BaGa2H2 [P-3m1, no. 164] (-3% axial strain in the [0001] direction) was studied in r2SCAN, where its lowest ω_opt(Γ) (< 0 if imaginary) equals 105.4 cm-1.
Within r2SCAN, VWGe2Si2 [P4/mmm, no. 123] (+2% equibiaxial strain in (001)) is found to have a cell parameter a of 3.297 Å, a c of 7.898 Å, a density of 8.435 g/cm3, a mean nearest-neighbour (NN) spacing of 2.557 Å, a d_min(Ge–first shell) of 2.583 Å and a largest Ge–ligand distance in the first coordination shell of 2.732 Å.
Within GFN1-xTB (tight binding), diamond-cubic Ge [Fd-3m] is found to have an average volume per atom of 24.4 Å³ per atom. In experiments on it, the volume is 22.63 Å³/atom (298 K, diffraction).
Within r2SCAN, gamma-germanium(IV) nitride [Fd-3m, no. 227] (+1.5% equibiaxial strain in (001)) is found to have an average volume per atom of 10.1 Å³ per atom.
CrNbF6 [I4/mmm, no. 139] (+1.5% equibiaxial strain in (001)) was studied in r2SCAN, where its largest on-site spin moment equals 3.736 μ_B, its energy relative to the unstrained structure equals 5.049 meV atom⁻¹ and its mean in-plane normal stress in the tension-positive convention equals 3.518 GPa.
LiBiTi2O6 [P4/mmm, no. 123] was studied in LDA, where its computed lowest direct bandgap equals 2.230 eV.
Sn3GeO8 [C2/m, no. 12] (+3% equibiaxial strain in (010)) was studied in rigid-ion Morse (force field), where its energy relative to the unstrained structure equals 25.64 meV atom⁻¹ and its mean in-plane normal stress in the tension-positive convention equals 11.46 GPa.
LaPd2 [P6/mmm, no. 191] ((0001) in-plane biaxial strain of +2%, no out-of-plane cell relaxation) was studied in PBEsol, where its mean nearest-neighbour (NN) spacing equals 2.839 Å, its d_min(La–first shell) equals 3.236 Å and its largest La–ligand distance in the first coordination shell equals 3.236 Å.
W2Mo2S7Se [Pm, no. 6] was studied in GFN1-xTB (tight binding) (remark: doubtful: it relaxed to a cell whose proportions differ from the given one's by over 8%), where its m_e* equals 0.79 m₀.
Within PBEsol, RuTa3O8 [R-3, no. 148] is found to have an average volume per atom of 10.4 Å³ per atom.
LaGa2 [P6/mmm, no. 191] was studied in AM05, where its density of electronic states g(E) within roughly 0.2 eV on either side of the Fermi level equals 0.563 states/eV per atom and its mean carrier speed at the Fermi energy equals 4.511 10⁵ m/s.
TiSiO4 [Pmma] was studied in r2SCAN (remark: doubtful), where its m_e* equals 1.39 m₀.
Within PBEsol, TaNbP2 [Pc] (+3% biaxial strain in the (001) plane, other dimensions held) is found to have a mean nearest-neighbour (NN) spacing of 2.553 Å, a d_min(P–first shell) of 2.551 Å and a largest P–ligand distance in the first coordination shell of 2.588 Å.
Within PBE, FeCo2Ni [P4/mmm, no. 123] is found to have a total magnetic moment per atom of 1.60 μB per atom.
rocksalt titanium mononitride [Fm-3m, no. 225] (+1.5% equibiaxial strain in (110)) was studied in LDA, where its density equals 5.526 g/cm3, its mean nearest-neighbour (NN) spacing equals 2.095 Å, its d_min(N–first shell) equals 2.095 Å, its largest N–ligand distance in the first coordination shell equals 2.120 Å and its lattice strain Δd/d_0 of the (110) planes equals -0.901 %. As measured, unstrained TiN (cubic, Fm-3m) has a density of 5.39 g/cm³ (298 K, from lattice constants).
Within PBE+D3(BJ), WMoSe4 [P-6m2, no. 187] (-0.8% equibiaxial strain in (0001)) is found to have a lowest ω_opt(Γ) (< 0 if imaginary) of 29.11 cm-1, a mean electronic dielectric constant ε_∞ of 13.70 and a static refractive index n(0) averaged over directions of 3.701.
GaBAs2 [R3m, no. 160] was studied in PBE, where its ΔE_f equals 0.04 eV/atom.
Ti2PdZn [P4/mmm, no. 123] (-3% equibiaxial strain in (001)) was studied in PBEsol, where its lattice strain Δd/d_0 of the (001) planes equals 5.109 %.
Within PBEsol, NaH6TeO6F [R3, no. 146] (-2.4% strain along the [0001] axis, no transverse cell relaxation) is found to have a computed lowest direct bandgap of 3.511 eV.
Within PBE, MgCoO2 [P3m1] (remark: not the ground state; doubtful) is found to have a computed band gap of 0.30 eV.
Within PET-OMat-S (machine-learned potential), β-MoSi2 [P6222] (+1% biaxial strain in the (0001) plane) is found to have an average volume per atom of 13.7 Å³ per atom. In the lab, unstrained MoSi2 (I4/mmm) shows a volume of 13.42 Å³/atom (diffraction).
Pb2SiGe3 [Cm, no. 8] (+3.6% axial strain in the [001] direction) was studied in LDA, where its density of electronic states g(E) within roughly 0.2 eV on either side of the Fermi level equals 0.078 states/eV per atom, its energy relative to the unstrained structure equals 7.166 meV atom⁻¹ and its σ_uniaxial (tensile > 0) equals 2.451 GPa.
anatase titania [I41/amd, no. 141] (+1.2% equibiaxial strain in (001)) was studied in GFN1-xTB (tight binding) (remark: doubtful), where its m_e* equals 1.09 m₀. As measured, unstrained TiO2 (anatase, I41/amd) has an electron mass of 1 m_e (approximate).
caesium lithium tungstate (CsLiWO4) [F-43m, no. 216] was studied in r2SCAN, where its average volume per atom equals 21.5 Å³ per atom.
Within WC, CoFe [Pm-3m, no. 221] is found to have a density of electronic states g(E) within roughly 0.2 eV on either side of the Fermi level of 0.749 states/eV per atom, a spin polarization near the Fermi level of -63.40 % and a largest on-site spin moment of 2.711 μ_B. Experimentally, CoFe (Pm-3m) has an ordered moment of 2.9 μB (for Fe, ordered alloy, neutron diffraction and magnetometer).
FeZnPBr [Pm, no. 6] was studied in PBE, where its density of electronic states g(E) within roughly 0.4 eV on either side of the Fermi level equals 0.661 states/eV per atom and its largest on-site spin moment equals 2.677 μ_B.
hcp gold was studied in optB88-vdW, where its density of electronic states g(E) within roughly 0.2 eV on either side of the Fermi level equals 0.306 states/eV per atom and its mean carrier speed at the Fermi energy equals 12.89 10⁵ m/s.
Within PBEsol, TiZrO4 [R-3m, no. 166] (pressure: 9 GPa) is found to have a cell parameter a of 3.471 Å, a c of 16.61 Å, a density of 5.835 g/cm3, a mean nearest-neighbour (NN) spacing of 2.065 Å, a d_min(Ti–first shell) of 2.021 Å and a largest Ti–ligand distance in the first coordination shell of 2.095 Å. In experiments on TiZrO4 (orthorhombic, Pbcn) at ambient pressure, the density is 5.15 g/cm³ (theoretical density from unit cell).
Within PBE, BaHCl [P4/nmm] (remark: without LO-TO splitting) is found to have a highest phonon wavenumber at q = 0 (without LO–TO splitting) of 860 cm-1.
paraelectric LN (+1% axial strain in the [1-100] direction) was studied in PBEsol (remark: doubtful), where its harmonic mean of the directional hole effective masses equals 1.776 m₀.
Within rev-vdW-DF2, PbSi3C3Sn [P3m1, no. 156] is found to have a ΔE_f of 0.21 eV/atom.
Within PBEsol+D3(BJ)-ATM, cubic perovskite YAlO3 [Pm-3m] is found to have a lowest ω_opt(Γ) (< 0 if imaginary) of -62.40 cm-1.